{"compound": "orthorhombic AgBiI4", "space_group": "Imma", "method": "DFT (PBE)", "electron effective mass [electron masses]": 0.41}
{"compound": "VAsCl", "system": "two-dimensional (2D) nanosheet, keeping the VAsBr lattice", "method": "r2SCAN meta-GGA", "magnetic moment [μB per atom]": 0.3}
{"compound": "monoclinic NaYC2O6", "space_group": "C2", "system": "uniaxial [100] strain of +0.8%", "method": "HSE06@PBE", "calculated smallest direct gap [eV]": 6.786}
{"compound": "α-Zr", "space_group": "P63/mmc", "expt.": "bulk modulus = 94.7 GPa (300 K, isothermal)", "method": "DFT (PBEsol)", "bulk modulus [GPa]": 99}
{"compound": "monoclinic Mg5ZnO6", "space_group": "C2/m", "system": "(001)-plane biaxial strain: +2.4%", "method": "PBE+D3", "calculated smallest direct gap [eV]": 3.420}
{"compound": "orthorhombic Hf2CSi", "space_group": "Pmmn", "system": "P = 3 GPa", "method": "DFT (PBEsol)", "density of states within about 0.2 eV of the Fermi level [states/eV per atom]": 0.261}
{"compound": "rhombohedral Mg2TiGeO6", "space_group": "R3", "method": "DFT-LDA", "formation energy [eV per atom]": -2.9}
{"compound": "GaP", "space_group": "R-3m", "system": "-2.4% biaxial strain in the (10-10) plane, other dimensions held", "expt.": "unstrained GaP (F-43m): refractive index = 3.0379 (at 2000 nm, minimum deviation in a prism); unstrained GaP (cubic, F-43m): electronic permittivity = 9.1", "method": "DFT (PBE)", "remark": "doubtful", "mean electronic relative permittivity": 12.17, "long-wavelength refractive index (mean over directions)": 3.489}
{"compound": "tetragonal HfRuMoN3", "space_group": "I4mm", "method": "DFT (PBEsol)", "lattice constant a [Å]": 3.123, "lattice constant c [Å]": 13.09, "density [g/cm³]": 10.87, "mean distance to the nearest neighbour [Å]": 2.030}
{"compound": "cubic YZr3", "space_group": "Pm-3m", "method": "DFT-LDA", "mean Fermi velocity [10⁵ m/s]": 3.598}
{"compound": "trigonal Al3As2Sb", "space_group": "P3m1", "system": "(10-10) plane strained biaxially by +1.5%, remaining dimensions unchanged", "method": "HSE06 hybrid DFT", "calculated band gap [eV]": 1.3}
{"compound": "PdNi2Si3", "space_group": "P4mm", "method": "MACE-MPA-0 (machine-learned potential)", "shear modulus (Hill average) [GPa]": 55.23, "Young's modulus (Hill average) [GPa]": 148.1, "elastic constant C11 [GPa]": 175.6, "elastic constant C12 [GPa]": 144.5, "elastic constant C13 [GPa]": 114.7, "elastic constant C33 [GPa]": 329.2}
{"compound": "tetragonal CsLaP2O7", "space_group": "P4/mmm", "method": "DFT (PBE)", "formation energy [eV per atom]": -2.1}
{"compound": "tetragonal HfSnSi2O8", "space_group": "I-4m2", "method": "DFT (PBE)", "static dielectric constant": 12}
{"compound": "NaLiAs2F12", "space_group": "R-3m", "system": "at 6 GPa", "method": "DFT (PBE)", "volume [Å³ per atom]": 13}
{"compound": "Li2MnFeO4", "space_group": "P2", "system": "+0.75% uniaxial strain along [010]", "method": "DFT (PBEsol)", "largest spin moment on one atom [μB]": 3.574, "energy relative to the unstrained cell [meV/atom]": 0.150, "uniaxial stress, positive in tension [GPa]": 0.956}
{"compound": "trigonal In2ScAlO4", "space_group": "P-3m1", "method": "PBE+U", "bulk modulus [GPa]": 125}
{"compound": "tetragonal NaTlTe2", "space_group": "I-4m2", "method": "r2SCAN meta-GGA", "remark": "doubtful", "density of states within about 0.2 eV of the Fermi level [states/eV per atom]": 0.336, "mean Fermi velocity [10⁵ m/s]": 9.827}
{"compound": "rock-salt TiN", "space_group": "Fm-3m", "system": "+1% uniaxial strain along [001]", "method": "SevenNet-l3i5 (machine-learned potential)", "energy relative to the unstrained cell [meV/atom]": 1.163, "uniaxial stress, positive in tension [GPa]": 3.829}
{"compound": "fcc Cu", "expt.": "shear modulus = 48.3 GPa (293 K, isotropic aggregate), Young's modulus = 125 GPa (annealed), C11 = 169 GPa (cubic, 298 K), C12 = 121.4 GPa (fcc)", "method": "r2SCAN meta-GGA", "density of states within about 0.2 eV of the Fermi level [states/eV per atom]": 0.286, "mean Fermi velocity [10⁵ m/s]": 11.39, "shear modulus (Hill average) [GPa]": 57.44, "Young's modulus (Hill average) [GPa]": 154.2, "elastic constant C11 [GPa]": 200.7, "elastic constant C12 [GPa]": 143.7}
{"compound": "cubic NiAgCuAl", "space_group": "F-43m", "method": "DFT (PBE)", "volume [Å³ per atom]": 14}
{"compound": "Ti2TaMoSi4", "space_group": "Pmm2", "method": "DFT (PBE)", "remark": "doubtful", "lattice constant a [Å]": 3.028, "lattice constant b [Å]": 8.138, "lattice constant c [Å]": 4.916}
{"compound": "WZ InAs", "expt.": "InAs (F-43m): shear modulus = 28 GPa, Young's modulus = 74 GPa", "method": "DFT (PBE)", "remark": "doubtful", "shear modulus (Hill average) [GPa]": 23.51, "Young's modulus (Hill average) [GPa]": 60.69, "elastic constant C11 [GPa]": 81.76, "elastic constant C12 [GPa]": 37.00, "elastic constant C13 [GPa]": 24.97, "elastic constant C33 [GPa]": 97.48}
{"compound": "tetragonal InGa2Al5N8", "space_group": "P-42m", "system": "(001)-plane biaxial strain: -0.5%", "method": "DFT (PBE)", "electron effective mass [electron masses]": 0.24}
{"compound": "cubic Co3ZnN", "space_group": "Pm-3m", "system": "AFM, alternating (111) planes", "method": "DFT (PBE)", "density of states within about 0.4 eV of the Fermi level [states/eV per atom]": 1.149, "largest spin moment on one atom [μB]": 0.413, "energy relative to the ferromagnetic start [meV per Co atom]": 33.04}
{"compound": "tetragonal Rb2Mn3O7", "space_group": "P-421m", "method": "r2SCAN meta-GGA", "calculated gap between filled and empty bands at the mesh's k-points, which can be wider than the band gap (0 if under 0.1 eV) [eV]": 0.59}
{"compound": "monoclinic Ce3SnO8", "space_group": "C2/m", "method": "DFT (PBEsol)", "mean distance from the Sn site to its 8 nearest neighbours [Å]": 2.243}
{"compound": "trigonal Hf3W3Zr2C4", "space_group": "P3m1", "method": "DFT (PBE)", "calculated band gap [eV]": 0.0}
{"compound": "MnP-type PdGe", "space_group": "Pnma", "system": "+2% biaxial strain in the (010) plane, other dimensions held", "method": "DFT (PBE)", "density of states within about 0.2 eV of the Fermi level [states/eV per atom]": 0.311}
{"compound": "TaSe2", "space_group": "R-3m", "method": "vdW-DF2", "density of states within about 0.2 eV of the Fermi level [states/eV per atom]": 0.698, "mean Fermi velocity [10⁵ m/s]": 3.881}
{"compound": "Ba2TlReO6", "space_group": "Fm-3m", "method": "LAK", "calculated band gap [eV]": 0.5}
{"compound": "PbGe3Se4", "space_group": "Pm", "method": "r2SCAN+rVV10", "hole mass (harmonic mean over directions) [m_e]": 0.464}